Simulation summary

Compound & Space group & Case & Method & Remark & Result & measured \\
\hline
B2 WMo & Pm-3m & +2% biaxial strain in the (001) plane & GGA-PBEsol & - & DOS within ~0.2 eV of E$_{F}$ 0.547 states/eV per atom; mean carrier speed at the Fermi energy 6.154 10⁵ m/s; strain energy 21.29 meV/atom; mean in-plane stress (negative in compression) 10.95 GPa & - \\
N & Cmcm & - & HSE06+D3 & - & calculated min. direct gap 9.592 eV & N2 (Pa-3): optical gap = 8.5 eV (film, 6 K, VUV absorption) \\
Al$_{2}$CrTi$_{3}$C$_{2}$ & P3m1 & - & rSCAN & doubtful: it includes the strain energy of another functional's geometry & heat of formation -0.63 eV/atom & - \\
Co$_{2}$IrTi$_{3}$ & P-3m1 & uniaxial strain ∥ [1-100]: +2% & r²SCAN & - & DOS within ~0.4 eV of E$_{F}$ 0.577 states/eV per atom; spin polarization near the Fermi level 58.59 %; highest spin moment of any atom 1.536 μ_B & - \\
fcc Mo & - & - & PBEsol+SOC & - & DOS within ~0.2 eV of E$_{F}$ 1.248 states/eV per atom & - \\
CoW$_{5}$Nb$_{4}$ & P4/mmm & - & PET-OMat-S (machine-learned potential) & - & elastic modulus C$_{44}$ 53.40 GPa; Poisson's ratio from the Hill-averaged bulk and shear moduli 0.375; polycrystalline longitudinal sound velocity 4.816 km/s; polycrystalline shear wave velocity 2.151 km/s; Debye temperature from elastic wave velocities 284.1 K & - \\
In$_{2}$Al$_{6}$As$_{7}$Bi & P3m1 & - & GGA-PBEsol & - & heat of formation -0.27 eV/atom & - \\
Y$_{2}$C$_{3}$N$_{6}$ & C2/m & ε$_{biax}$ = -2.4% in the (001) plane & GGA-PBEsol & doubtful & directional harmonic mean hole mass ⟨1/m$_{h}$*⟩⁻¹ 1.446 m_e & - \\
In4GaP4As & R3m & - & PET-MAD-S 1.6 (machine-learned potential) & without LO-TO splitting & top zone-centre optical mode 359 cm⁻¹ & - \\
InAg$_{2}$AsS$_{4}$ & I-4 & - & HSE & - & mean atomic volume 24.8 Å³ per atom & - \\
trigonal Ti2SiCrC4 & P3m1 & same cell size and shape as Ti2SiMoC4 & r²SCAN & - & mean NN distance 1.975 Å; mean distance between the chromium site and the 4 closest atoms 1.980 Å & - \\
Ir$_{2}$ScHf & Pm-3m & - & r²SCAN+rVV10 & - & mean atomic volume 17.0 Å³ per atom & - \\